Calculated properties

potassium silver bromide (KAgBr2) (P4/mmm) was studied in PET-OMAD-S (machine-learned potential), where its average volume per atom equals 27.9 A^3/atom. Ti3NbCN3 (P4mm) was studied in GFN1-xTB (tight binding), where its average volume per atom equals 8.8 A^3/atom. In the lab, GeO2 (P42/mnm) shows a volume of 9.20 Å³/atom (diffraction). rutile GeO2 (P42/mnm) was studied in SCAN, where its average volume per atom equals 9.4 A^3/atom. When ZrC (Fm-3m) is measured, the volume is 12.98 Å³/atom (298 K, diffraction). rock-salt ZrC (Fm-3m) was studied in PBEsol, where its average volume per atom equals 12.7 A^3/atom. In experiments on unstrained InN (P63mc), the volume is 15.39 Å³/atom (diffraction). Within PET-MAD-S 1.6 (machine-learned potential), wurtzite InN (P63mc) (+3% biaxial strain in the (0001) plane) is found to have an average volume per atom of 16.1 A^3/atom. Within LDA, zinc cadmium oxide (ZnCd3O4) (Pm-3m) is found to have an average volume per atom of 11.9 A^3/atom. In experiments on unstrained Re (P63/mmc), the volume is 14.71 Å³/atom (diffraction). hcp Re (+1.2% biaxial strain in the (0001) plane) was studied in PET-MAD-S 1.6 (machine-learned potential), where its average volume per atom equals 14.9 A^3/atom. Experiment gives YNiSb (F-43m) a volume of 20.96 Å³/atom (diffraction). Within LDA, half-Heusler YNiSb is found to have an average volume per atom of 19.9 A^3/atom. CuAu-ordered InGaP2 (P-4m2) was studied in MACE-MPA-0 (machine-learned potential), where its average volume per atom equals 23.8 A^3/atom. intermetallic AgZn2 (I4/mcm) was studied in PBE, where its average volume per atom equals 17.2 A^3/atom. As measured, TaIr3 (Pm-3m) has a volume of 14.67 Å³/atom (diffraction). L12 TaIr3 (Pm-3m) was studied in LDA, where its average volume per atom equals 14.3 A^3/atom. Within AM05, B2 CuY is found to have an average volume per atom of 20.2 A^3/atom. In the lab, Cu (Fm-3m) shows a volume of 11.83 Å³/atom (diffraction). Within PBEsol, Cu is found to have an average volume per atom of 11.4 A^3/atom. Within PBEsol, AlB2-type NbB2 (-1% biaxial strain in the (11-20) plane) is found to have an average volume per atom of 9.0 A^3/atom. RbLiSe (P4/nmm) was studied in PBEsol, where its average volume per atom equals 25.8 A^3/atom. Experimentally, MgAgSb (I-4c2) at ambient pressure has a volume of 22.27 Å³/atom (diffraction). magnesium silver antimonide (MgAgSb) (F-43m) (at 1.5 GPa) was studied in PBEsol, where its average volume per atom equals 22.1 A^3/atom.